Q: What does GGA-PBE give for Er3Co5Ni6B4 (P6/mmm)?
A: The lattice constant a is 4.953 Å and the lattice constant c is 9.970 Å.

Q: What does GGA-PBEsol give for Cr3Se4 (C2/m, No. 12) (spin polarisation off)?
A: The lattice constant a is 12.61 Å, the lattice constant b is 3.160 Å, the lattice constant c is 6.004 Å, the density is 7.229 g/cm³ and the mean distance to the nearest neighbour is 2.386 Å.
When Cr3Se4 (C2/m) is measured, b = 3.607 Å (diffraction, on the paper's own axes). When Cr3Se4 (monoclinic, NiAs-related, C2/m) is measured, the density is 5.818 g/cm³ (X-ray density, X-ray diffraction).

Task: estimate the GGA-PBE result for Fe3NiB4 (Cm, No. 8) (-0.5% [100] uniaxial strain).
Answer: lattice constant a 5.737 Å, lattice constant b 5.985 Å, lattice constant c 3.966 Å, density 7.045 g/cm³, mean distance to the nearest neighbour 1.965 Å and shortest distance from Ni to its first shell of neighbours 2.117 Å

Task: estimate the GGA-PBE result for HfSiO4 (Cmmm) (+2.4% biaxial strain in the (001) plane).
Answer: lattice constant a 6.530 Å, lattice constant b 6.737 Å, lattice constant c 2.939 Å, density 6.951 g/cm³, mean distance to the nearest neighbour 1.887 Å and shortest distance from Hf to its first shell of neighbours 2.055 Å
Experimentally, unstrained HfSiO4 (hafnon, zircon type, I41/amd) has a density of 7 g/cm³.

Task: estimate the r2SCAN+D3(BJ) result for 1T-HfSe2 (P-3m1, No. 164).
Answer: lattice constant a 3.743 Å, lattice constant c 6.199 Å, density 7.425 g/cm³ and mean distance to the nearest neighbour 2.662 Å
As measured, it has a = 3.75, c = 6.16 Å (X-ray diffraction) and a density of 7.46 g/cm³.

Task: estimate the GGA-PBEsol result for Cu2Mn2AsSb (P4mm, No. 99) (remark: not the ground state).
Answer: lattice constant a 3.797 Å, lattice constant c 6.320 Å, density 7.905 g/cm³, mean distance to the nearest neighbour 2.543 Å, shortest distance from Mn to its first shell of neighbours 2.452 Å and longest distance from Mn to its first shell of neighbours 2.870 Å

Q: What does GGA-PBE give for HfIr2NiSi4 (Pm, No. 6) ((010) biaxial strain, ε = -0.8%)?
A: The lattice constant a is 4.967 Å, the lattice constant b is 3.790 Å, the lattice constant c is 6.320 Å, the density is 10.40 g/cm³, the mean distance to the nearest neighbour is 2.384 Å and the shortest distance from Hf to its first shell of neighbours is 2.608 Å.

Task: estimate the GGA-PBE result for CoCuSn2 (P-6m2, No. 187) (-2% [11-20] uniaxial strain).
Answer: lattice constant a 4.076 Å, lattice constant c 10.22 Å, density 8.255 g/cm³, mean distance to the nearest neighbour 2.574 Å, shortest distance from Co to its first shell of neighbours 2.472 Å and longest distance from Co to its first shell of neighbours 2.652 Å

Task: estimate the GGA-PBE result for SnSi5C6 (P3m1) (+1.6% uniaxial strain along [0001]).
Answer: lattice constant a 3.173 Å, lattice constant c 15.92 Å, density 3.963 g/cm³, mean distance to the nearest neighbour 1.924 Å, shortest distance from C to its first shell of neighbours 1.867 Å and longest distance from C to its first shell of neighbours 2.069 Å

Q: What does GGA-PBEsol give for HfCoIr2Si4 (Pm) (-1.5% biaxial strain in the (001) plane)?
A: The lattice constant a is 5.408 Å, the lattice constant b is 3.617 Å, the lattice constant c is 5.848 Å, the density is 10.87 g/cm³, the mean distance to the nearest neighbour is 2.342 Å and the shortest distance from Co to its first shell of neighbours is 2.193 Å.

Task: estimate the GGA-PBE result for CoNi7Si4 (P-3m1) (at 5 GPa).
Answer: lattice constant a 3.877 Å, lattice constant c 9.873 Å, density 7.521 g/cm³ and mean distance to the nearest neighbour 2.316 Å

Task: estimate the r²SCAN result for SnGeTe2 (C2/m, No. 12) ((100) biaxial strain, ε = -1.5%).
Answer: lattice constant a 22.81 Å, lattice constant b 4.304 Å, lattice constant c 7.540 Å, density 6.354 g/cm³, mean distance to the nearest neighbour 3.021 Å and shortest distance from Sn to its first shell of neighbours 3.055 Å

Task: estimate the GGA-PBE result for tau-boride Tm2Ni21B6.
Answer: lattice constant a 10.63 Å
When Tm2Ni21B6 (Fm-3m) is measured, a = 10.643 Å (298 K).

Q: What does GGA-PBEsol give for Cd2SSe (P3m1, No. 156) (P3m1 ordering, 50% unlike pairs)?
A: The lattice constant a is 4.215 Å, the lattice constant c is 20.66 Å, the density is 5.264 g/cm³ and the mean distance to the nearest neighbour is 2.555 Å.

Task: estimate the GGA-PBE result for ZrMoN2 (P-3m1, No. 164) ((0001) biaxial strain, ε = -4.5%).
Answer: lattice constant a 2.837 Å, lattice constant c 5.979 Å, density 8.575 g/cm³, mean distance to the nearest neighbour 2.186 Å, shortest distance from Zr to its first shell of neighbours 2.283 Å and longest distance from Zr to its first shell of neighbours 2.283 Å

Q: What does GGA-PBE give for La2WTe6 (R-3, No. 148) (external pressure of 1.5 GPa)?
A: The lattice constant a is 7.819 Å, the lattice constant c is 15.47 Å, the density is 7.465 g/cm³ and the mean distance to the nearest neighbour is 2.839 Å.

Q: What does PBE+D3(BJ) give for W4SSe7 (Cm, No. 8)?
A: The lattice constant a is 26.07 Å, the lattice constant b is 3.264 Å, the lattice constant c is 5.652 Å, the density is 9.336 g/cm³, the mean distance to the nearest neighbour is 2.503 Å and the β of the conventional cell is 102.5 °.

Task: estimate the GGA-PBEsol result for WSiC2 (P3m1) (-0.75% biaxial strain in the (0001) plane).
Answer: lattice constant a 3.066 Å, lattice constant c 22.27 Å, density 8.647 g/cm³, mean distance to the nearest neighbour 1.926 Å, shortest distance from W to its first shell of neighbours 1.973 Å and longest distance from W to its first shell of neighbours 2.104 Å

Q: What does GGA-PBEsol give for In2AlN2As (Pm, No. 6) ((010) biaxial strain, ε = +1.6%)?
A: The lattice constant a is 6.458 Å, the lattice constant b is 3.486 Å, the lattice constant c is 9.175 Å, the density is 5.792 g/cm³, the mean distance to the nearest neighbour is 2.136 Å and the shortest distance from N to its first shell of neighbours is 1.917 Å.

Q: What does GGA-PBE give for Si6Ge5Sn (Cm, No. 8)?
A: The lattice constant a is 20.85 Å, the lattice constant b is 4.024 Å, the lattice constant c is 6.963 Å, the density is 3.921 g/cm³, the mean distance to the nearest neighbour is 2.414 Å and the β of the conventional cell is 109.4 °.

Task: estimate the GGA-PBE result for CsLiCrO4 (F-43m, No. 216).
Answer: lattice constant a 8.228 Å, density 3.051 g/cm³, mean distance to the nearest neighbour 1.944 Å, shortest distance from O to its first shell of neighbours 1.652 Å and longest distance from O to its first shell of neighbours 1.652 Å

Task: estimate the GGA-PBEsol result for Sr2HfZrO6 (C2/m, No. 12).
Answer: lattice constant a 9.970 Å, lattice constant b 5.779 Å, lattice constant c 5.799 Å, density 6.605 g/cm³ and mean distance to the nearest neighbour 2.156 Å

Task: estimate the GGA-PBEsol result for CdZn3O4 (Cm, No. 8).
Answer: lattice constant a 10.72 Å, lattice constant b 6.643 Å, lattice constant c 7.856 Å, density 6.017 g/cm³, mean distance to the nearest neighbour 1.998 Å and β of the conventional cell 132.7 °

Task: estimate the GGA-PBE result for FeNi5 (P-3m1, No. 164) (external pressure of 6 GPa).
Answer: lattice constant a 2.472 Å, lattice constant c 12.14 Å, density 9.033 g/cm³, mean distance to the nearest neighbour 2.467 Å, shortest distance from Fe to its first shell of neighbours 2.472 Å and longest distance from Fe to its first shell of neighbours 2.483 Å

Q: What does PBE+D3(BJ) give for WMoO4 (P-6m2) (-3% biaxial strain in the (0001) plane)?
A: The lattice constant a is 2.738 Å, the lattice constant c is 10.10 Å, the density is 8.702 g/cm³, the mean distance to the nearest neighbour is 2.020 Å, the shortest distance from Mo to its first shell of neighbours is 2.013 Å and the longest distance from Mo to its first shell of neighbours is 2.013 Å.

Q: What does rev-vdW-DF2 give for GeBi4Te7 (P-3m1, No. 164)?
A: The lattice constant a is 4.389 Å, the lattice constant c is 23.99 Å, the density is 7.476 g/cm³ and the mean distance to the nearest neighbour is 3.083 Å.
Experimentally, it has a = 4.36 Å (GeSb4Te7 type, trigonal) and a density of 7.61 g/cm³ (hexagonal).

Task: estimate the GGA-PBEsol result for Li3Al2 (R-3m) (+3% biaxial strain in the (0001) plane).
Answer: lattice constant a 4.575 Å, lattice constant c 14.09 Å, density 1.459 g/cm³, mean distance to the nearest neighbour 2.766 Å, shortest distance from Li to its first shell of neighbours 2.743 Å and longest distance from Li to its first shell of neighbours 3.284 Å
In experiments on unstrained Li3Al2 (R-3m), a = 4.482, c = 14.18 Å (powder X-ray diffraction).

Task: estimate the GGA-PBE result for Ti2NbN3 (P-3m1, No. 164) (-1.5% [0001] uniaxial strain).
Answer: lattice constant a 3.048 Å, lattice constant c 7.411 Å, density 6.426 g/cm³, mean distance to the nearest neighbour 2.133 Å, shortest distance from Ti to its first shell of neighbours 2.115 Å and longest distance from Ti to its first shell of neighbours 2.137 Å

Task: estimate the GGA-PBEsol result for polar orthorhombic HfO2 (Pca21, No. 29) ((001) biaxial strain, ε = +2%).
Answer: lattice constant a 5.309 Å, lattice constant b 5.098 Å, lattice constant c 4.961 Å, density 10.41 g/cm³, mean distance to the nearest neighbour 2.067 Å and shortest distance from O to its first shell of neighbours 2.043 Å
In the lab, unstrained HfO2 (phase not stated) shows a density of 10.01 g/cm³.

Q: What does GGA-PBE give for PtCoB2 (I-4m2) (+1.5% biaxial strain in the (001) plane)?
A: The lattice constant a is 3.216 Å, the lattice constant c is 14.74 Å, the density is 12.01 g/cm³, the mean distance to the nearest neighbour is 1.997 Å, the shortest distance from Pt to its first shell of neighbours is 2.300 Å and the longest distance from Pt to its first shell of neighbours is 2.806 Å.

Task: estimate the GGA-PBE result for PbMg3S4 (R3m, No. 160) (external pressure of 4 GPa).
Answer: lattice constant a 3.978 Å, lattice constant c 41.95 Å, density 3.538 g/cm³, mean distance to the nearest neighbour 2.456 Å, shortest distance from Pb to its first shell of neighbours 2.732 Å and longest distance from Pb to its first shell of neighbours 2.966 Å

Q: What does rev-vdW-DF2 give for InGaSe2 (P-6m2, No. 187)?
A: The lattice constant a is 3.916 Å, the lattice constant c is 16.54 Å, the density is 5.179 g/cm³, the mean distance to the nearest neighbour is 2.566 Å and the shortest distance from Ga to another atom is 2.458 Å.